At the r²SCAN level, V3WRh8 [C2/m] shows a V/N of 14 Å³/atom.

At the HSE06 level, Zr₂Fe₈Si₃Ge [Amm2, No. 38] (remark: doubtful) shows a V/N of 14 Å³/atom.

At the r²SCAN level, ZrCoSi [Pnma, No. 62] shows a V/N of 15 Å³/atom.

According to MACE-MPA-0 (machine-learned potential), SiGe [Cm] has a V/N of 22 Å³/atom.

At the PET-OMat-S (machine-learned potential) level, Fe₅Co₆Al [C2/m, No. 12] shows a V/N of 12 Å³/atom.

According to HSEsol, Ba₂Pt₂InSnGe₄ [P4mm, No. 99] has a V/N of 23 Å³/atom.

At the PET-OMat-S (machine-learned potential) level, CaBSi [P-6m2] shows a V/N of 16 Å³/atom.

At the r²SCAN level, RuRh₄Pt₄ [I4/mmm, No. 139] shows a V/N of 14 Å³/atom.

At the r²SCAN level, BaBi₂ [I4₁/amd, No. 141] shows a V/N of 37 Å³/atom.

According to r²SCAN, V₂WRh [P4/mmm, No. 123] has a V/N of 14 Å³/atom.

According to r²SCAN, TaNb₇ [I4/mmm, No. 139] has a V/N of 18 Å³/atom.

At the PET-OMAD-S (machine-learned potential) level, YRh₂Sn [P6₃/mmc, No. 194] shows a V/N of 19 Å³/atom.

At the PBEsol level, CsBrF₆ (caesium hexafluorobromate) [R3̄m, No. 166] shows a V/N of 19 Å³/atom. In experiments on CsBrF6 (R-3), the volume is 17.48 Å³/atom (diffraction).

At the PBEsol level, LaNi₂Al₅ [Immm, No. 71] shows a V/N of 17 Å³/atom.

At the r²SCAN level, Ca2Pb4Se3S3 [Pmmm] shows a V/N of 27 Å³/atom.

At the SOGGA level, Hg₂NCl [P6₃/mmc, No. 194] shows a V/N of 26 Å³/atom.

At the r²SCAN level, ZnGa₂Se₄ (zinc selenogallate) [Fd3̄m, No. 227] shows a V/N of 22 Å³/atom.

According to r2SCAN+SOC, RbK₂P [Fm3̄m, No. 225] has a V/N of 32 Å³/atom.

According to PBEsol, ZnTe [Pmmn] has a V/N of 30 Å³/atom. In experiments on ZnTe (F-43m), the volume is 28.08 Å³/atom (diffraction).

According to r2SCAN+D4, BiSbSeTe₂ [R3̄m, No. 166] has a V/N of 32 Å³/atom.

At the SevenNet-l3i5 (machine-learned potential) level, Fe₈Pt₄NiPd [Amm2, No. 38] shows a V/N of 12 Å³/atom.

At the SevenNet-l3i5 (machine-learned potential) level, TaIrCuNi₃ [R3m, No. 160] shows a V/N of 12 Å³/atom.

According to r²SCAN, EuHg₃ [P6₃/mmc, No. 194] (remark: not the ground state) has a V/N of 26 Å³/atom.

According to PBEsol, Zr₂Ta₃C₅ [I4/mmm, No. 139] has a V/N of 12 Å³/atom.

According to r²SCAN, Mg₄Hg₄SeSTe₆ [Cm, No. 8] has a V/N of 33 Å³/atom.

According to PET-MAD-S 1.6 (machine-learned potential), Ir₂RhS₈ [P1̄, No. 2] has a V/N of 17 Å³/atom.

According to r²SCAN, Ti₆CuSe₂ [P6̄2m, No. 189] has a V/N of 16 Å³/atom.

At the PBEsol level, BeZnSiGeAs₄ [I4̄, No. 82] shows a V/N of 21 Å³/atom.

At the r²SCAN level, PdAsS [P213] shows a V/N of 18 Å³/atom. Experimentally, it has a volume of 17.56 Å³/atom (diffraction).

According to MACE-MPA-0 (machine-learned potential), FeNi2B2 [C2/m] (remark: doubtful: it relaxed to a cell whose proportions differ from the given one's by over 8%) has a V/N of 9 Å³/atom.

According to r²SCAN, Ti2RuNiSb2 [I-42d] has a V/N of 18 Å³/atom.

According to r2SCAN+D3(BJ), Au₄Ag₇Sb [C2/m, No. 12] has a V/N of 18 Å³/atom.